DFT results

rhombohedral BiFeO3 [R3c], -2% biaxial strain in the (10-10) plane
functional: PET-OMat-S (machine-learned potential)
average volume per atom: 12.6 A^3/atom
measured: unstrained BiFeO3 (R3c): volume = 12.48 Å³/atom (diffraction)

orthorhombic tantalum boride (Ta3B4) [Immm]
functional: PET-OMAD-S (machine-learned potential)
average volume per atom: 10.2 A^3/atom
measured: volume = 10.30 Å³/atom (diffraction)

monoclinic HfVSi2O7 [C2], at 4.5 GPa
functional: HSE06
average volume per atom: 11.3 A^3/atom

orthorhombic WMoIrCo intermetallic [Pmmm], -1.2% biaxial strain in the (001) plane
functional: PET-OMat-S (machine-learned potential)
average volume per atom: 13.9 A^3/atom

orthorhombic Rb2NbCl3F [Immm]
functional: PBEsol
remark: doubtful: two programs disagree under PBEsol
average volume per atom: 24.5 A^3/atom

hexagonal VMoSe2Te2 [P-6m2]
functional: rev-vdW-DF2
average volume per atom: 22.7 A^3/atom

MgBe2ZnSe2S2 [P2]
functional: PBEsol+U
average volume per atom: 18.6 A^3/atom

orthorhombic Pb4SSe2Te [Cmmm]
functional: LDA
average volume per atom: 28.5 A^3/atom

tetragonal MgScTi intermetallic [I4mm]
functional: HSE06
average volume per atom: 21.2 A^3/atom

orthorhombic Sr2RhZn intermetallic [Amm2]
functional: r²SCAN
average volume per atom: 28.3 A^3/atom

hexagonal Ca3SeC3 [P-6m2], -0.75% uniaxial strain along [0001]
functional: SG4
average volume per atom: 18.4 A^3/atom

trigonal TaSi5C6 [P3m1]
functional: PBEsol
average volume per atom: 10.9 A^3/atom

tetragonal indium aluminum phosphide (InAlP2) [P-4m2], at 2 GPa
functional: r²SCAN+D3(BJ)
average volume per atom: 22.1 A^3/atom

tetragonal RuRh3Sn8 intermetallic [P422]
functional: PBEsol
average volume per atom: 19.3 A^3/atom

tetragonal CsBaBi intermetallic [P4/nmm]
functional: r²SCAN+rVV10
average volume per atom: 53.8 A^3/atom

hexagonal Cs4Rb2PAs [P-6m2]
functional: PBEsol
average volume per atom: 42.9 A^3/atom